When LaBi3Te6 (R3m) is calculated with r²SCAN, the electronic permittivity is 18.00. We ran PBEsol, with independent particles on Hf₃ZrC₄ (No. 221) (gap: HSE06, wavelength: 248, period: 100, width: 30, height: 150) and found that its film's refractive index n at 248 nm is 2.52 and its film's extinction coefficient k at 248 nm is 1.92. We ran r²SCAN+D4, from the optical spectrum on Pt3Se4 (R-3m) and found that its plasma energy of the free electrons is 3.83 eV. We ran r²SCAN+DMFT at 600 K with a fixed double counting, paramagnetic, with an assumed rate for phonons on Heusler Co₂MnGa (double counting: fixed, bands: r2scan, kelvin: 600) and found that its resistivity at 600 K by DMFT is 181.9 μΩ cm and its paramagnet's Seebeck coefficient at 600 K by DMFT is 4 μV/K. When Dy2Co5B4 (Fmmm) is calculated with r²SCAN+DMFT at 600 K with a fixed double counting, paramagnetic, with an assumed rate for phonons (remark: with mostly assumed scattering), the resistivity at 600 K by DMFT is 98 μΩ cm. When ScTi₃As₂ (No. 107) is calculated with r²SCAN+rVV10, the largest atomic moment is 0.50 μB, the magnetisation is 0.00 T, the size of the spin polarisation at Fermi level is 0.00 % and the lead of parallel spins over the best other order is -16 meV per magnetic atom. When CuGaSiSe₄ (No. 82) is calculated with HSE06, the volume is 23 Å³/atom. When MgCO3 (R-3c) (temperature: 300, grain: 20) is calculated with Boltzmann equation in PET-OMat, on a structure that the potential relaxed and DFT didn't, the share of the lattice thermal conductivity that is tunnelling between modes at 300 K by the Boltzmann equation in a learned potential is 2.79 %, the share of the heat-carrying phonons' scattering that is by four-phonon collisions at 300 K by the Boltzmann equation in a learned potential is 12.7 %, the free path beyond which half of the heat is carried at 300 K by the Boltzmann equation in a learned potential is 18.2 nm, the lattice thermal conductivity along a at 300 K by the Boltzmann equation in a learned potential is 14.79 W/(m K), the lattice thermal conductivity along b at 300 K by the Boltzmann equation in a learned potential is 14.79 W/(m K) and the lattice thermal conductivity along c at 300 K by the Boltzmann equation in a learned potential is 14.90 W/(m K). As measured, it has a thermal conductivity of 7.32 W/(m K) (polycrystal, 99% dense, 308 K, steady state) and a thermal conductivity of 5.83 W/(m K) (magnesite).